First-principles data

tantalum phosphide in I4<sub>1</sub>md / DFT-PBEsol (remark: without LO-TO splitting) / highest Γ-point phonon frequency 410 cm-1; vs lab value: highest zone-centre phonon = 410.9 cm⁻¹ (non-centrosymmetric body-centred tetragonal (NbAs type), single crystal, 300 K, polarized micro-Raman)
Sr2Pd2Ag in Immm / DFT-PBEsol / elastic Debye temperature θ<sub>D</sub> 217.3 K
ZrRuRhGa in F-43m / PET-OMat-S (machine-learned potential) / aggregate compressional wave velocity V<sub>P</sub> 5.600 km s⁻¹ / shear sound speed (polycrystalline) 3.036 km s⁻¹ / elastic Debye temperature θ<sub>D</sub> 403.1 K
In4AlP4Sb in Imm2, +1.5% uniaxial strain along [010] / DFT-HSE06 / calculated band gap E<sub>g</sub> 0.99 eV
Li<sub>3</sub>H<sub>3</sub>P<sub>2</sub> in Pm / DFT-r2SCAN (remark: without LO-TO splitting) / highest Γ-point phonon frequency 2346 cm-1
tetragonal InGaAl2Sb4 in No. 111 / OFR2 / CBM effective mass 0.13 m_e
MgZn<sub>5</sub>O<sub>6</sub> in P-3m1, +0.5% uniaxial strain along [0001] / DFT-PBEsol / cell volume per atom 9.7 Å³/atom
Mg<sub>3</sub>CdHg<sub>2</sub>Se<sub>2</sub>Te<sub>4</sub> in P1 / DFT (LDA) (remark: doubtful: it includes the strain energy of another functional's geometry) / enthalpy of formation -0.60 eV per atom
V<sub>3</sub>Al in P4/mmm / PET-OMat-S (machine-learned potential) / cell volume per atom 14.0 Å³/atom
HfGeO4 in I-4m2 / AM05 / calculated band gap E<sub>g</sub> 3.07 eV
HfZrTi2Ta4Ge4 in Amm2, at 4 GPa / DFT-HSE06 / electronic density of states near the Fermi level (within about 0.4 eV) 0.393 states/eV per atom
Cs<sub>2</sub>Mg<sub>2</sub>SbBi in P4mm / DFT-r2SCAN / enthalpy of formation -0.68 eV per atom